{"formula": "La3Y3P2As4", "sg": "C2, #5", "xc": "PBEsol", "volume [Å³ per atom]": 26}
{"formula": "ZnPbS2", "sg": "P4/mmm, #123", "xc": "SevenNet-l3i5 (machine-learned potential)", "volume [Å³ per atom]": 22}
{"formula": "TaPt2Ni", "sg": "Pmmn, #59", "xc": "r²SCAN", "volume [Å³ per atom]": 14}
{"formula": "ZrTiSe2Te2", "sg": "P2/m, #10", "xc": "LDA", "volume [Å³ per atom]": 25}
{"formula": "Zr6Ga2P", "sg": "P-62m, #189", "xc": "HISS", "volume [Å³ per atom]": 20}
{"formula": "Ba3SrTaNbO9", "sg": "P3m1, #156", "xc": "PBEsol", "volume [Å³ per atom]": 15}
{"formula": "CsLiPbSe2", "sg": "C2/m, #12", "xc": "r2SCAN+rVV10", "volume [Å³ per atom]": 34}
{"formula": "Fr3RbCuAg3", "sg": "Fmmm, #69", "xc": "PET-MAD-S 1.6 (machine-learned potential)", "volume [Å³ per atom]": 43}
{"formula": "Ti2Mn2Co2SnGe", "sg": "P-4m2, #115", "xc": "HSE06", "volume [Å³ per atom]": 13}
{"formula": "LaCoC", "sg": "P21/c, #14", "xc": "PBEsol", "volume [Å³ per atom]": 15}
{"formula": "Pt6Cu5As", "sg": "Immm", "xc": "SevenNet-0 (machine-learned potential)", "volume [Å³ per atom]": 14}
{"formula": "B20 NiSi", "sg": "P213", "xc": "PBEsol", "volume [Å³ per atom]": 11, "experimental value": "NiSi (Pnma): volume 12.09 Å³/atom (diffraction)"}